{"compound": "monoclinic Hf2SnSSe5", "space_group": "Cm", "system": "+3% uniaxial strain along [010]", "method": "vdW-DF2", "atomic volume [Å3/atom]": 28.7}
{"compound": "monoclinic Pb2ZrTiO6", "space_group": "Cm", "method": "DFT-LDA", "atomic volume [Å3/atom]": 13.2}
{"compound": "orthorhombic MoP2", "space_group": "Cmc21", "system": "-2% biaxial strain in the (100) plane", "method": "DFT-LDA", "atomic volume [Å3/atom]": 13.9}
{"compound": "monoclinic HfH2SeS", "space_group": "C2/m", "method": "r²SCAN+D3(BJ)", "atomic volume [Å3/atom]": 20.0}
{"compound": "rhombohedral RbClF2", "space_group": "R-3m", "method": "r2SCAN meta-GGA", "atomic volume [Å3/atom]": 25.9}
{"compound": "orthorhombic ordered W0.25Mo0.75N", "space_group": "Cmm2", "method": "DFT (PBEsol)", "atomic volume [Å3/atom]": 9.9}
{"compound": "orthorhombic Ba3Ti2O7", "space_group": "Fmm2", "method": "MACE-MPA-0 (machine-learned potential)", "atomic volume [Å3/atom]": 14.9}
{"compound": "orthorhombic Au4Al", "space_group": "Cmmm", "lab value": "Au4Al (P213): volume 16.59 Å³/atom (diffraction)", "method": "r2SCAN meta-GGA", "atomic volume [Å3/atom]": 18.1}